DFT results

crystal & space group & system & method & volume [Å³/atom] & expt. \\
\hline
cubic calcium zirconium oxide & - & pressure: 6 GPa & PET-OMAD-S (machine-learned potential) & 13.3 & CaZrO3 (Pm-3m) at ambient pressure: volume = 12.99 Å³/atom (diffraction) \\
NbP & P63/mmc & started as wurtzite & DFT (PBEsol) & 18.9 & - \\